With DFT (LDA), we obtain for α-lithium metaborate (-1.5% axial strain in the [001] direction) a calculated electronic band gap of 5.70 eV. Measurements on unstrained LiBO2 (P21/c) find an optical gap of 7.56 eV (vacuum-UV transmission cutoff).

With hybrid DFT (HSE06), we obtain for a 2D slab of GeSSe (biaxial strain ε∥ = -0.8%) (remark: doubtful: the step to a band edge, which was taken from another method's bands, may not hold here) a calculated direct band gap of 1.434 eV.

Calculations on 1T'-molybdenum ditelluride ((001) biaxial strain, ε = -1.6%) with DFT (LDA) yield a D(E) averaged from about 0.4 eV below to about 0.4 eV above EF of 0.368 states/eV per atom, a strain energy of 4.482 meV/atom and an average in-plane stress (tensile positive) of -1.984 GPa.

Calculations on NiAs-type magnesium telluride (space group P6_3/mmc, no. 194) ((10-10) biaxial strain, ε = +2%) with SevenNet-l3i5+D3(BJ) (machine-learned potential) yield a volume per atom of 26.0 Å^3/atom. In the lab, unstrained MgTe (P63mc) shows a volume of 32.42 Å³/atom (diffraction).

Calculations on diopside (calcium magnesium metasilicate) ((001) biaxial strain, ε = -2%) with DFT (r2SCAN) yield an effective mass of electrons of 0.45 m0.

Calculations on GaBSb2 (space group P-4m2) with DFT (r2SCAN) yield an elastic constant C44 of 59.85 GPa, a Poisson's ratio (Hill) of 0.219, a hardness (Vickers, empirical estimate) of 7.548 GPa, a polycrystalline P-wave velocity of 4.895 km/s, a polycrystalline transverse sound velocity of 2.936 km/s and a ΘD (elastic) of 339.1 K.

With DFT (PBE), we obtain for Hf5C2N3 (space group R-3m, no. 166) ((0001) biaxial strain, ε = +2.4%) (remark: doubtful) a strain energy of 22.35 meV/atom.

With DFT (PBE), we obtain for Hf2ZrNbSe8 (space group P-3m1) (on the lattice of Hf2ZrNbS8) a D(E) averaged from about 0.4 eV below to about 0.4 eV above EF of 0.285 states/eV per atom.

With DFT (PBE), we obtain for FeHg13 (space group C2/m) (remark: doubtful: it includes the strain energy of another functional's geometry) a heat of formation of 0.17 eV atom⁻¹.

With DFT (PBEsol), we obtain for hexagonal zinc sulfide (+1.5% biaxial strain in (10-10), no Poisson relaxation) (remark: without LO-TO splitting) a highest Γ-point phonon frequency of 321 1/cm. In the lab, unstrained ZnS (F-43m) shows a highest zone-centre phonon of 278 cm⁻¹ (at 16 K, by Raman scattering).

With rev-vdW-DF2, we obtain for zinc tin oxide (ZnSnO2) (space group P4mm, no. 99) a crystallographic density Dx of 5.199 g cm⁻³, a mean nearest-neighbour (NN) spacing of 2.072 angstrom, a lattice parameter along the a axis of 3.882 angstrom, a lattice constant c of 4.579 angstrom and a mean bond length between the Zn site and its 4 nearest neighbours of 2.017 angstrom.

Calculations on Sc4AgPb (space group P-6m2) with SevenNet-0 (machine-learned potential) yield an elastic constant C44 of 10.07 GPa.

Calculations on gallium phosphide (space group R-3m, no. 166) ((11-20) biaxial strain, ε = +2%) with r2SCAN+D4 yield a strain energy of 9.565 meV/atom and an average in-plane stress (tensile positive) of 3.704 GPa.

With DFT (LDA), we obtain for breithauptite (nickel antimonide) (space group P6_3/mmc, no. 194) a volume per atom of 16.3 Å^3/atom. Measurements on it find a volume of 17.22 Å³/atom (diffraction).

With EAM (force field), we obtain for TaW intermetallic (space group Cmmm, no. 65) (uniaxially strained by +3% along [100], zero transverse strain) a strain energy of 15.71 meV/atom and a uniaxial stress (tension positive) of 9.636 GPa.

Calculations on MnAuAl4 intermetallic (space group I422, no. 97) (+1.5% axial strain in the [001] direction) with DFT (PBE) (remark: doubtful) yield a strain energy of 1.235 meV/atom.